DFT results

NiK₅As₂ (space group P6₃/mmc, #194) | DFT-PBE | formation energy: -0.29 eV/atom
SnCu (space group Pm3̄m, #221) | DFT-r2SCAN | volume: 18.4 Å³/atom; vs experiment: SnCu (P63/mmc): volume = 19.33 Å³/atom (diffraction)
TaTi (space group Pmmn, #59) | DFT-PBE | density of states within about 0.4 eV of the Fermi level: 1.256 states/eV per atom
TaCu (space group P-6m2) | BLYP | density of states within about 0.2 eV of the Fermi level: 0.690 states/eV per atom | mean Fermi velocity: 4.769 10⁵ m/s